Simulation summary

formula	space group	case	theory	remark	result	experimental value
TeSe	Imma	-	DFT-PBEsol	-	E_f 0.07 eV/atom	-
Cu3TaTe4	P-43m	-	DFT-PBE	-	V/N 27.1 Å^3/atom	-
Pb2CuTeO6	I4/m	+1% (001) biaxial strain	DFT-PBEsol	-	largest on-site spin moment 0.591 Bohr magnetons; energy relative to the unstrained structure 1.440 meV/atom; average in-plane stress (tensile positive) 1.760 GPa	-
HfNbCSi	R3m	-	PET-MAD-S 1.6 (machine-learned potential)	-	c44 91.78 GPa; polycrystalline Poisson's ratio ν (Hill average) 0.290; polycrystalline longitudinal sound velocity 5.592 km s⁻¹; transverse acoustic velocity v_T in polycrystalline form 3.040 km s⁻¹; Debye temperature from elastic constants 412.3 K	-
LaBi2O4Cl	P4/mmm	+1.5% shear strain between [110] and [001]	PBE0@PBE	-	calculated direct gap E_g,dir 3.419 eV	unstrained LaBi2O4Cl (P21/c): band gap 2.79 eV (powder, optical absorption edge)
Ni2GeSi	Pmn21	+1% (001) biaxial strain	DFT-PBEsol	doubtful	energy relative to the unstrained structure 2.165 meV/atom	-
GaAlBN3	P3m1	-	DFT-PBEsol	-	V/N 9.3 Å^3/atom	-
Cd2SnS3	P-3m1	-	PET-OMat-S (machine-learned potential)	-	V/N 22.2 Å^3/atom	-